KSnSe3 (P-1) was studied in PBEsol, where its average volume per atom equals 31 Å3/atom. InGaAs2 (Cm) ((001) in-plane biaxial strain of +1.5%) was studied in MACE-MPA-0 (machine-learned potential), where its strain energy per atom equals 3.160 meV/atom and its average in-plane stress (tensile positive) equals 1.244 GPa. Within r²SCAN, Au6As2O6SeS (R3) is found to have a crystal density of 8.419 g/cm3, an average nearest-neighbor distance ⟨dNN⟩ of 1.880 Å, a cell length a of 8.920 Å, a c-axis length of 13.21 Å and an average first-shell bond length around the Au site of 2.433 Å. Within HSE06, MgPbSn2Te4 (P2/m) (remark: doubtful: it includes the strain energy of another functional's geometry) is found to have a formation energy from the elements of -0.5 eV/atom. Within BEEF-vdW, CaLa2Zn3 (P4/mmm) is found to have a mean density of states in a window of roughly ±0.2 eV centred on EF of 0.846 states/eV per atom. Within HSE06, Cs2HfBr5I (I4mm) (uniaxially strained by +2% along [110]) is found to have a calculated direct gap Eg,dir of 3.793 eV. Ti2MoNi (Fm-3m) was studied in PBEsol, where its mean density of states in a window of roughly ±0.2 eV centred on EF equals 0.538 states/eV per atom, its average band velocity magnitude at EF equals 3.440 10⁵ m/s, its modulus of rigidity (Hill average) equals 83.94 GPa, its E_VRH equals 218.4 GPa, its second-order elastic constant C11 equals 310.7 GPa and its second-order elastic constant C12 equals 119.2 GPa. Within TM, Sc4PS4 (I4/m) is found to have a mean density of states in a window of roughly ±0.2 eV centred on EF of 0.268 states/eV per atom. PbSnSTe (P21/m) was studied in PBE0-1/3+SOC, where its calculated bandgap equals 1.7 eV. Mo2WRu3Ni6 (C2/m) ((001) in-plane biaxial strain of -3.6%) was studied in PET-OMat-S (machine-learned potential) (remark: without LO-TO splitting), where its highest Γ-point phonon frequency equals 296 cm-1. Within GLLB-SC, K2AuSb (Cmcm) is found to have a calculated bandgap of 2.2 eV. rhombohedral LaFeO3 (uniaxially strained by -2% along [0001]) was studied in r2SCAN-L, where its mean density of states in a window of roughly ±0.2 eV centred on EF equals 0.473 states/eV per atom, its electron spin polarization in an energy window around EF equals -48.92 % and its maximum site-projected spin moment equals 3.405 Bohr magnetons. As measured, unstrained LaFeO3 (Pnma) has an ordered moment of 4.6 μB (for Fe). PbHfO3 (R3m) was studied in r²SCAN, where its average volume per atom equals 14 Å3/atom. Measurements on PbHfO3 (Pbam) find a volume of 14.10 Å³/atom (100 K, diffraction). Within PET-OMAD-S (machine-learned potential), Zr2AuC (P63/mmc) (remark: without LO-TO splitting) is found to have a highest Γ-point phonon frequency of 552 cm-1. Ba2Lu2O5 (P4/mmm) (8 GPa) was studied in PBEsol (remark: without LO-TO splitting), where its highest Γ-point phonon frequency equals 785 cm-1. Within HSE06, Ta2O5 (Cmmm) ((100) in-plane biaxial strain of +3.6%, no out-of-plane cell relaxation) is found to have an average nearest-neighbor distance ⟨dNN⟩ of 1.970 Å, a shortest O–X distance (X in the first shell) of 1.932 Å and a longest center-to-vertex distance in the O coordination polyhedron of 2.300 Å. CoPt3 (Pm-3m) was studied in r²SCAN, where its average volume per atom equals 14 Å3/atom. Experimentally, it has a volume of 14.06 Å³/atom (diffraction). Within HSE06, TaZrCN (Pmm2) (same cell size and shape as HfZrCN) is found to have a mean density of states in a window of roughly ±0.2 eV centred on EF of 0.171 states/eV per atom. ZrAg2In (P4mm) was studied in PBEsol, where its formation energy from the elements equals -0.1 eV/atom. CsPN2 (Fd-3m) was studied in LDA, where its formation energy from the elements equals -0.9 eV/atom. Within SevenNet-0 (machine-learned potential), Cs3Cl2I (P-3m1) is found to have a formation energy from the elements of -1.9 eV/atom. CaGe4O9 (C2) was studied in HISS, where its calculated bandgap equals 6.5 eV. CsCaScF6 (P-6) was studied in HSE06, where its lowest zone-centre optic mode frequency (negative when imaginary) equals 63.40 cm-1. Mo3Ru (Immm) was studied in HSEsol+SOC, where its calculated bandgap equals 0.0 eV. Experiment gives Mo3Ru (A15, Pm-3n) a band gap of 0 eV (a metal, no gap). BaCaW2O8 (I-4m2) was studied in r2SCAN+rVV10 (remark: doubtful), where its hole eff. mass (directional harmonic avg.) equals 2.225 m_e. Within PBEsol, MgPb2S2Se (Immm) is found to have a transverse acoustic velocity vT in polycrystalline form of 1.941 km/s and a Debye temperature from elastic constants of 224.7 K. MgWRh2 (Cmmm) was studied in PBEsol, where its mean density of states in a window of roughly ±0.4 eV centred on EF equals 0.595 states/eV per atom. Ga2AlPN2 (P3m1) was studied in PBEsol, where its Debye temperature from elastic constants equals 518.8 K. Within PBEsol, Nb4Rh4Sn3Sb (P-43m) ((111) in-plane biaxial strain of -0.5%) is found to have an average volume per atom of 19 Å3/atom. LaMo2Si2C (P4/mmm) (+2.4% uniaxial strain along [110], other dimensions held) was studied in PBEsol, where its lowest zone-centre optic mode frequency (negative when imaginary) equals 115.3 cm-1. Within HISS, Zr3C2N (I4/mmm) (remark: without LO-TO splitting) is found to have a highest Γ-point phonon frequency of 635 cm-1. HfMoTi2N4 (Pmm2) was studied in optB86b-vdW, where its average volume per atom equals 10 Å3/atom.